Simulation summary

Within PBEsol, MgRh2Sn (#225) is found to have an E_f of -0.63 eV per atom.
Within r2SCAN, In2O3 (Pbcn) is found to have an E_f of -1.81 eV per atom. In experiments on In2O3 (Ia-3), the formation enthalpy is -930.9 kJ/mol (298 K).
RbTeO3 (#225) was studied in HSE06, where its E_f equals -1.09 eV per atom.
ThIr2Si2 (#129) was studied in r2SCAN, where its E_f equals -1.16 eV per atom.
Nb2SiS (#187) was studied in r2SCAN, where its E_f equals -0.81 eV per atom.
Ba4O3(O2) (#6) was studied in r2SCAN, where its E_f equals -2.52 eV per atom.
Lu3AlN (Pm-3m) was studied in r2SCAN, where its E_f equals -1.05 eV per atom.
Within r2SCAN+rVV10, Li3Be2I7 (#12) is found to have an E_f of -0.97 eV per atom.
TiBi (P63/mmc) was studied in r2SCAN, where its E_f equals -0.22 eV per atom.
CoTeSeBr2 (#6) was studied in r2SCAN+rVV10, where its E_f equals -0.26 eV per atom.
Within HSE06, ThO(OH)Cl (#156) is found to have an E_f of -2.63 eV per atom.
TaW2C (#139) was studied in r2SCANh, where its E_f equals -0.26 eV per atom.
Within r2SCAN, Heusler Ni2ZrIn (#225) is found to have an E_f of -0.44 eV per atom.
Within r2SCAN, CaPdIn4 (#51) is found to have an E_f of -0.48 eV per atom.
Zr2Pt3AgSb3 (Imm2) was studied in r2SCAN+rVV10, where its E_f equals -0.82 eV per atom.
Within r2SCAN, Mn2TiGa (#225) is found to have an E_f of -0.27 eV per atom.
WMo4Te4Se6 (#8) was studied in r2SCAN, where its E_f equals -0.52 eV per atom.
Within r2SCAN+rVV10, HfS2 (hafnium disulfide) (#141) is found to have an E_f of -1.69 eV per atom.
yttrium orthoaluminate perovskite was studied in r2SCAN, where its E_f equals -3.64 eV per atom. When it is measured, the formation enthalpy is -1813.4 kJ/mol (perovskite, 298 K).
Within r2SCAN+rVV10, Fr2NaAlI6 (Fm-3m) is found to have an E_f of -1.28 eV per atom.
K3Ag3As2 (#166) was studied in r2SCAN, where its E_f equals -0.45 eV per atom.
Within rev-vdW-DF2, Pb2CdO2I2 (C2/m) is found to have an E_f of -1.00 eV per atom.
Within r2SCAN, Rb2TiP2 (Ibam) is found to have an E_f of -0.82 eV per atom.
K2Zn2O(SO4)2 (#79) was studied in r2SCAN+rVV10, where its E_f equals -1.79 eV per atom.
B2 indium monotelluride was studied in r2SCAN+rVV10, where its E_f equals -0.12 eV per atom. Experimentally, InTe (I4/mcm) has a formation enthalpy of -71.2 kJ/mol, or -0.369 eV/atom (298.15 K, direct synthesis in a calorimetric bomb).
Pb3InTe4 (#221) was studied in r2SCAN+rVV10, where its E_f equals -0.44 eV per atom.
InMoS2 (P-6m2) was studied in r2SCAN+rVV10, where its E_f equals -0.68 eV per atom.
SnNb2CCl2 (P-3m1) was studied in r2SCAN+rVV10, where its E_f equals -0.98 eV per atom.
Within r2SCAN+rVV10, BaBeS2 (#119) is found to have an E_f of -1.65 eV per atom.
Within r2SCAN+rVV10, AuAlS2 (R-3m) is found to have an E_f of -0.85 eV per atom.
Within PBEsol, Zr2BBi (#194) is found to have an E_f of -0.61 eV per atom.
Within r2SCAN, CsIn4As2 (#139) is found to have an E_f of -0.31 eV per atom.